According to r2SCAN meta-GGA, W₂CuSn (space group Pmm2, #25) has a net magnetic moment of 0.00 μB per atom. According to r²SCAN+rVV10, Mn₃CoSb₅ (space group P6₃/mmc, #194) has a density of 6.94 g/cm³, an energy above competing phases of 273 meV/atom, a cohesive energy of 3.20 eV/atom and a states at Fermi level of 0.45 per eV per atom. According to r2SCAN meta-GGA, Ba₂Fe₃O₇ (space group I4̄, #82) has a net magnetic moment of 0.00 μB per atom. At the HSE06 hybrid DFT level, Ni₆MnFe₂Si₃O₁₆ (space group R3m, #160) (remark: the magnetic order is undecided) shows a net magnetic moment of 0.61 μB per atom. At the r2SCAN meta-GGA level, MoRu₃(101̄0) (space group P6̄m2, #187) shows a surface energy of 2.81 J/m². According to r2SCAN meta-GGA, CaAlF₅ (space group Cmcm, #63) has a density of 3.04 g/cm³, an energy above competing phases of 45 meV/atom and a cohesive energy of 5.42 eV/atom. At the r2SCAN meta-GGA level, NiNb2N4 (space group Fd-3m) shows a volume of 11.7 Å³ per atom. At the vdW-DF-cx level, GaSe (space group C2, #5) shows a net magnetic moment of 0.00 μB per atom. At the r2SCAN meta-GGA level, ThHf₂Fe₉(022̄1) (space group R3̄m, #166) shows a surface energy of 2.25 J/m². According to r2SCAN meta-GGA, Fe₃Al (space group Pm3̄n, #223) has a formation energy of -0.11 eV per atom. In the lab, Fe3Al (Fm-3m) shows a formation enthalpy of -78 kJ/mol (assessed experimental data). At the r²SCAN+U+rVV10 level, V₂WO₇ (space group P2₁/c, #14) shows a density of 6.14 g/cm³ and an energy above competing phases of 38 meV/atom. Experiment gives V2WO7 (monoclinic, C2) a density of 5.41 g/cm³ (directly measured, not X-ray). At the the learned potential PET-MAD, at its own relaxed structure and not DFT's level, Zr2MoN4 (space group C2/m) shows a volume in a learned potential, at its own relaxed structure of 12.23 Å³ per atom, a formation energy in a learned potential, at its own relaxed structures of -1.343 eV per atom and an energy above rivals in a learned potential, at its own relaxed structures of 50 meV per atom.